DFT results

Compound	Space group	Case	Method	Remark	Formation enthalpy [eV per atom]	lab value
EuMnSiO4	P212121	-	PBE+U	-	-2.96	-
Ir2Pt2GeSi3	Pm	-	vdW-DF	doubtful: it includes the strain energy of another functional's geometry	-0.44	-
Li3TaSe2Te2	F-43m	-	RPBE	doubtful: it includes the strain energy of another functional's geometry	-0.88	-
rock-salt cadmium telluride	Fm-3m	-	DFT (PBE)	doubtful: it includes the strain energy of another functional's geometry	-0.26	CdTe (zincblende, F-43m): formation enthalpy -100.5 kJ/mol (298.15 K)
boron antimonide (BSb)	P4/nmm	-	PET-OMAD-S (machine-learned potential)	doubtful: it includes the strain energy of another functional's geometry	0.86	-
Sn3Ge3Si6N16	P1	-	DFT (LDA)	doubtful: it includes the strain energy of another functional's geometry	-0.72	-
ScInSe3	Cm	-	PW91	doubtful: it includes the strain energy of another functional's geometry	-1.07	-
Zn2SnTe3	P3m1	-	PET-OMAD-S (machine-learned potential)	doubtful: it includes the strain energy of another functional's geometry	-0.24	-
Hf2Zr2TiSe10	R-3m	-	SevenNet-l3i5 (machine-learned potential)	doubtful: it relaxed to a cell whose proportions differ from the given one's by over 8%	-1.02	-
Cd4InGaO6	P2/m	-	MACE-MPA-0 (machine-learned potential)	-	-1.17	-
SnTi5N8	R-3m	-	DFT (PBEsol)	doubtful: it includes the strain energy of another functional's geometry	-1.15	-
CaSrZr2O6	P4/mmm	-	SevenNet-0 (machine-learned potential)	-	-3.16	-
GeBiSbTe4	Cm	-	rev-vdW-DF2	-	-0.14	-
Fe9Pt2Pd	P4/mmm	-	DFT (r2SCAN)	doubtful: it includes the strain energy of another functional's geometry	-0.10	-
ordered Hf0.25Ti0.75Si	Pm	-	PET-OMAD-S (machine-learned potential)	-	-0.85	-
AlB3N2As2	P3m1	-	r2SCAN+rVV10	-	-0.13	-
InTlTeSe	Ima2	-	SevenNet-l3i5 (machine-learned potential)	-	-0.46	-
SnHgS2	P-4m2	-	PET-OMat-S (machine-learned potential)	-	-0.13	-
Ba2ZrTiO6	P4/mmm	-	DFT (r2SCAN)	doubtful: it includes the strain energy of another functional's geometry	-3.54	-
TaSiC2	P3m1	12% unlike-species pairs, P3m1 ordering	PET-OMAD-S (machine-learned potential)	-	-0.04	-
Na6ZnSn2	C2/m	-	DFT (PBEsol)	-	-0.16	-
BAlAs2	P3m1	-	DFT (PBEsol)	-	0.02	-
Tl3SbS3	R3m	-	MACE-MPA-0 (machine-learned potential)	-	-0.35	-
alpha-LiH2N	I-4	-	DFT (PBEsol)	-	-0.58	formation enthalpy -179.5 kJ/mol (powder, 298.15 K, National Bureau of Standards selected thermochemical value)
GaAlNP	P3m1	-	PBE+D3	-	-0.38	-
ordered Mg0.25Hg0.75S	Pm	-	MACE-MPA-0 (machine-learned potential)	-	-0.45	-
As2SeTe2	C2/m	-	PBE+D3	doubtful: it includes the strain energy of another functional's geometry	0.02	-
In3Al2As4Bi	R3m	-	MACE-MPA-0 (machine-learned potential)	-	-0.19	-
Al2NP	R3m	-	LAK	doubtful: it includes the strain energy of another functional's geometry	-0.78	-
SrH2	Fm-3m	-	DFT (PBEsol)	-	-0.55	SrH2 (Pnma): formation enthalpy -43 kcal/mol, or -0.622 eV/atom (298 K)
HfTaNi6	P-6m2	-	MACE-MPA-0 (machine-learned potential)	-	-0.44	-
Ag3Cu2NiSn2	Pmm2	-	r2SCAN+rVV10	doubtful: it includes the strain energy of another functional's geometry	0.07	-